Calculated properties

[DFT-PBE] BiVTe4 (space group P-6m2): D(E) averaged from about 0.2 eV below to about 0.2 eV above E_F = 0.581 states/eV per atom, electron spin polarization in an energy window around E_F = -26.53 %, largest single-site spin moment (m_max) = 0.853 Bohr magnetons
[DFT-PBEsol] Ti2Ag (space group I4/mmm) (remark: doubtful: the average over energy may be far from the value at the Fermi level itself, and can even change the other way): D(E) averaged from about 0.2 eV below to about 0.2 eV above E_F = 0.767 states/eV per atom
[DFT-r2SCAN] Si3CSn2 (space group P3m1) (remark: doubtful: the average over energy may be far from the value at the Fermi level itself, and can even change the other way): D(E) averaged from about 0.2 eV below to about 0.2 eV above E_F = 0.097 states/eV per atom
[DFT-r2SCAN] Ca2FeO3Cl, freestanding sheet, isotropic in-plane strain of +1%: D(E) averaged from about 0.2 eV below to about 0.2 eV above E_F = 0.088 states/eV per atom, electron spin polarization in an energy window around E_F = -29.51 %, largest single-site spin moment (m_max) = 3.960 Bohr magnetons
[r2SCAN+SOC] Li4AgCuBi2 (space group R3m): D(E) averaged from about 0.2 eV below to about 0.2 eV above E_F = 0.040 states/eV per atom
[optB88-vdW] CsCl-type MgSc: D(E) averaged from about 0.2 eV below to about 0.2 eV above E_F = 1.255 states/eV per atom, average electron speed at the Fermi level = 2.968 10⁵ m/s
[DFT-PBE] Pt4GeSi3 (space group R3m): D(E) averaged from about 0.2 eV below to about 0.2 eV above E_F = 0.216 states/eV per atom
[DFT (LDA)] NiGe (space group P213): D(E) averaged from about 0.2 eV below to about 0.2 eV above E_F = 0.365 states/eV per atom, total-energy difference E − E_Pnma = 173.2 meV per atom
[DFT (LDA)] Zr2HF (space group P-4m2), pressure: 6 GPa: D(E) averaged from about 0.2 eV below to about 0.2 eV above E_F = 0.388 states/eV per atom, average electron speed at the Fermi level = 3.639 10⁵ m/s
[DFT-PBE] Co3Mn (space group Pm-3m) (remark: doubtful): D(E) averaged from about 0.2 eV below to about 0.2 eV above E_F = 1.105 states/eV per atom, average electron speed at the Fermi level = 2.578 10⁵ m/s, electron spin polarization in an energy window around E_F = 66.74 %, largest single-site spin moment (m_max) = 2.683 Bohr magnetons; vs measured: Co0.75Mn0.25 (alloy, Fm-3m): ordered moment 0.6 μB (for Co, average moment)
[DFT-PBE] MnFe (space group P4/mmm) (remark: doubtful): D(E) averaged from about 0.2 eV below to about 0.2 eV above E_F = 1.452 states/eV per atom, average electron speed at the Fermi level = 3.309 10⁵ m/s
[DFT-PBEsol] AgGaOSe (space group R3m): D(E) averaged from about 0.2 eV below to about 0.2 eV above E_F = 0.241 states/eV per atom, average electron speed at the Fermi level = 4.373 10⁵ m/s
[DFT-PBEsol] CaIn2 (space group P63/mmc), +2.4% biaxial strain in the (0001) plane, other dimensions held: D(E) averaged from about 0.2 eV below to about 0.2 eV above E_F = 0.193 states/eV per atom, energy difference ΔE with respect to the unstrained lattice = 9.940 meV per atom, average in-plane stress (σ_xx + σ_yy)/2 (tensile > 0) = 2.781 GPa
[DFT (LDA)] HfZrBr3Cl3 (space group P31m), pressure: 1 GPa (remark: doubtful: the average over energy may be far from the value at the Fermi level itself, and can even change the other way): D(E) averaged from about 0.2 eV below to about 0.2 eV above E_F = 0.346 states/eV per atom
[TPSS] MoTaNbC3 (space group P3m1): D(E) averaged from about 0.2 eV below to about 0.2 eV above E_F = 0.469 states/eV per atom
[DFT-PBE] Dy3AlN (space group Pm-3m): D(E) averaged from about 0.2 eV below to about 0.2 eV above E_F = 3.522 states/eV per atom, electron spin polarization in an energy window around E_F = -86.85 %, largest single-site spin moment (m_max) = 5.281 Bohr magnetons
[DFT-PBEsol] hcp Tc (space group P63/mmc), at 20 GPa: D(E) averaged from about 0.2 eV below to about 0.2 eV above E_F = 0.930 states/eV per atom, average electron speed at the Fermi level = 5.800 10⁵ m/s, melting point = 3272 K; vs measured: Tc (P63/mmc) at ambient pressure: melting point 2200 °C
[DFT (LDA)] SbAs (space group R3m), +3% shear strain between [11-20] and [0001]: D(E) averaged from about 0.2 eV below to about 0.2 eV above E_F = 0.076 states/eV per atom, energy difference ΔE with respect to the unstrained lattice = 3.386 meV per atom, tangential stress = 1.410 GPa
[DFT (LDA)] CaF2-type cobalt disilicide: D(E) averaged from about 0.2 eV below to about 0.2 eV above E_F = 0.334 states/eV per atom, average electron speed at the Fermi level = 7.678 10⁵ m/s
[rev-vdW-DF2] InAlPI (space group P4mm): D(E) averaged from about 0.2 eV below to about 0.2 eV above E_F = 0.361 states/eV per atom, average electron speed at the Fermi level = 5.823 10⁵ m/s
[PBE+D3(BJ)] B2 MgAg, pressure: 4 GPa: D(E) averaged from about 0.2 eV below to about 0.2 eV above E_F = 0.268 states/eV per atom, average electron speed at the Fermi level = 12.88 10⁵ m/s, ħω_p (directional average) = 8.699 eV, (ρλ)_avg over directions = 8.857 10⁻¹⁶ Ω m²
[DFT (LDA)] CsCl-type TaRu: D(E) averaged from about 0.2 eV below to about 0.2 eV above E_F = 1.447 states/eV per atom
[revPBE] Cu2CoNi (space group I-4m2): D(E) averaged from about 0.2 eV below to about 0.2 eV above E_F = 1.214 states/eV per atom, average electron speed at the Fermi level = 2.205 10⁵ m/s, electron spin polarization in an energy window around E_F = -71.92 %, largest single-site spin moment (m_max) = 1.586 Bohr magnetons
[rev-vdW-DF2] ZrNiAl-type HfRuP: D(E) averaged from about 0.2 eV below to about 0.2 eV above E_F = 0.599 states/eV per atom
[SCAN] NiZnInBi (space group P3m1), (0001)-plane biaxial strain: +0.5%: D(E) averaged from about 0.2 eV below to about 0.2 eV above E_F = 0.374 states/eV per atom, average electron speed at the Fermi level = 8.182 10⁵ m/s
[DFT-PBE] NiSi (nickel monosilicide) (space group Pmmn), [010] axis strained uniaxially by +2.4%: D(E) averaged from about 0.2 eV below to about 0.2 eV above E_F = 0.289 states/eV per atom, average electron speed at the Fermi level = 5.701 10⁵ m/s, energy difference ΔE with respect to the unstrained lattice = 1.191 meV per atom, tension-positive uniaxial stress = 1.663 GPa
[DFT-r2SCAN] Fe2Co2PtAu3 (space group P4mm): D(E) averaged from about 0.2 eV below to about 0.2 eV above E_F = 0.466 states/eV per atom, electron spin polarization in an energy window around E_F = -59.27 %, largest single-site spin moment (m_max) = 3.288 Bohr magnetons
[WC] PtPdAuCd (space group P2/m), (001)-plane biaxial strain: +3%: D(E) averaged from about 0.2 eV below to about 0.2 eV above E_F = 0.525 states/eV per atom, average electron speed at the Fermi level = 5.616 10⁵ m/s
[DFT-PBE] K2ZrWO6 (space group P4/mmm), (100)-plane biaxial strain: -2.4%: D(E) averaged from about 0.2 eV below to about 0.2 eV above E_F = 0.110 states/eV per atom, energy difference ΔE with respect to the unstrained lattice = 18.97 meV per atom, average in-plane stress (σ_xx + σ_yy)/2 (tensile > 0) = -9.999 GPa
[DFT (LDA)] LiRh (space group P-6m2), (0001)-plane biaxial strain: -3%: D(E) averaged from about 0.2 eV below to about 0.2 eV above E_F = 0.628 states/eV per atom, average electron speed at the Fermi level = 5.071 10⁵ m/s, energy difference ΔE with respect to the unstrained lattice = 36.78 meV per atom, average in-plane stress (σ_xx + σ_yy)/2 (tensile > 0) = -17.00 GPa
[DFT-r2SCAN] ScGaAl2P4 (space group P4/mmm): D(E) averaged from about 0.2 eV below to about 0.2 eV above E_F = 0.251 states/eV per atom
[DFT-PBE] VMoC (space group P3m1), (11-20)-plane biaxial strain: +0.5%: D(E) averaged from about 0.2 eV below to about 0.2 eV above E_F = 0.499 states/eV per atom, average electron speed at the Fermi level = 4.502 10⁵ m/s, energy difference ΔE with respect to the unstrained lattice = 0.941 meV per atom, average in-plane stress (σ_xx + σ_yy)/2 (tensile > 0) = 2.650 GPa